Crystal & Symmetry & System & experimental value & Method & Average volume per atom [Å3/atom] \\
\hline
SnHf$_3$S$_8$ & P$\bar{3}$m1, no. 164 & +1% biaxial strain in the (0001) plane & - & PBE+D3(BJ) & 22.1 \\
NiMg$_2$ & C2/m, no. 12 & at 20 GPa & NiMg2 (P6222) at ambient pressure: volume 17.25 Å³/atom (diffraction) & PBE & 15.3 \\
InGa3Se4 & P3m1 & - & - & r2SCAN+rVV10+SOC & 25.7 \\
AuBaTeF & P4/nmm, no. 129 & - & - & LDA & 22.5 \\
CuPt-ordered Ga$_2$PAs & R3m, no. 160 & - & - & PBEsol & 21.3 \\
FeMo$_4$Se$_8$ & F$\bar{4}$3m, no. 216 & - & - & MACE-MPA-0 (machine-learned potential) & 20.6 \\
HfSSe & Pm, no. 6 & -0.5% biaxial strain in the (001) plane & - & PBE+D3(BJ) & 22.7 \\
AlTa$_2$CN$_2$ & Pm, no. 6 & - & - & PBEsol & 11.0 \\
hcp Tl & - & at 1.5 GPa & Tl (P63/mmc) at ambient pressure: volume 28.57 Å³/atom (297 K, diffraction) & r2SCAN & 29.0 \\
LiPbVF6 & P-31c & - & - & PBE+U & 14.6 \\
CaCdZnTe3 & P3m1 & - & - & SevenNet-0+D3(BJ) (machine-learned potential) & 35.0 \\
Al$_{10}$MoW & P312, no. 149 & - & - & r2SCAN & 15.1 \\